First-principles data

Q: What does r2SCAN+rVV10 give for ZrNiAl-type LaPdSn?
A: The density ρ is 8.48 g cm⁻³, the energy relative to the most stable decomposition products is -54 meV per atom, the cohesion energy is 5.02 eV atom⁻¹ and the DOS at E_F is 0.24 per eV per atom.

Q: What does DFT (r2SCAN) give for the (100) surface of BaRhSn [P21/c]?
A: The work function φ is 2.55 eV.

Task: estimate the Meep, on r2SCAN+U with the gap of HSE06 result for Cu3ZnV4O14 [P1].
Answer: extinction ratio of the wire grid at 193 nm 39.6 dB and wire-grid transmittance T at λ = 193 nm 28 %

Q: What does r2SCAN+rVV10 give for B₂NbO₆Rb [Pmn2₁]?
A: The V/N is 13.8 Å^3/atom.
When B2NbO6Rb (Pc) is measured, the volume is 13.71 Å³/atom (diffraction).